DFT results

Mn3Ir in P6_3/mmc (under 2 GPa pressure) was studied in SevenNet-l3i5 (machine-learned potential), where its polycrystalline shear modulus in the Voigt-Reuss-Hill approximation equals 69.06 GPa, its VRH Young's modulus equals 193.5 GPa, its c11 equals 411.3 GPa, its c12 equals 311.4 GPa, its c13 equals 257.7 GPa and its c33 equals 451.7 GPa. Cd3Zn3S2Se4 in Pm ((001) in-plane biaxial strain of +0.8%) was studied in HSE06, where its calculated Eg equals 1.8 eV. Within r²SCAN, Nb3V2W3 in Immm is found to have an electronic density of states near the Fermi level (within about 0.2 eV) of 0.837 states/eV per atom, a polycrystalline shear modulus in the Voigt-Reuss-Hill approximation of 79.95 GPa, a VRH Young's modulus of 214.4 GPa, a Poisson's ratio (Voigt–Reuss–Hill average) of 0.341, a polycrystalline P-wave velocity of 5.237 km/s and a speed of sound (shear waves, polycrystal) of 2.572 km/s. Within MACE-MPA-0 (machine-learned potential), Sc4RhAu2Ga in R-3m is found to have a formation energy per atom of -0.8 eV/atom. Within TASK, B2Al3As4Sb in Imm2 is found to have a calculated Eg of 0.6 eV. ZnInPTe in R3m was studied in HSE06, where its mean atomic volume equals 27 Å³/atom. Within r²SCAN, AgCuZnSiTe4 in I-4 (remark: without LO-TO splitting) is found to have a maximum zone-center phonon frequency (no LO-TO splitting) of 342 cm^-1. Within HSE06, Au2Cu3NiBi2 in Amm2 is found to have a calculated Eg of 0.0 eV. As measured, SnSe2 (P-3m1) has a smallest direct gap of 1.62 eV (optical measurement). Within HSE06+D3(BJ), SnSe2 in R-3m is found to have a calculated direct band gap of 1.268 eV. Within rev-vdW-DF2, SO3 in P2_1/c (shear strain of +4.5% between the [001] and [010] directions) is found to have a reciprocal of the direction-averaged inverse hole effective mass of 3.640 m₀, an optical transition energy (median) of 10.13 eV, a total energy per atom referenced to zero strain of 0.738 meV atom⁻¹ and a tangential stress of 0.391 GPa. Ta2Se3 in P2_1/m ((001) in-plane biaxial strain of -3%) was studied in r²SCAN, where its maximum first-shell bond length around selenium equals 2.920 angstrom and its (001) out-of-plane strain equals 2.294 %. Within PBEsol, ordered Si0.375Ge0.625O2 in P1 (under 3 GPa pressure) is found to have a mean atomic volume of 12 Å³/atom. When BaBiO3 (C2/m) at ambient pressure is measured, the volume is 16.35 Å³/atom (diffraction). BaBiO3 in Pm-3m (under 2 GPa pressure) was studied in LDA, where its mean atomic volume equals 16 Å³/atom. KYHfTiO6 in F-43m (under 8 GPa pressure) was studied in HSE06, where its calculated Eg equals 3.9 eV. SrScAgTe3 in Cmcm was studied in r²SCAN, where its θD from elastic constants equals 180.2 K. Na4HgP2 in R-3m (+1.5% uniaxial strain parallel to [0001]) was studied in PBEsol (remark: doubtful), where its static k value equals 10.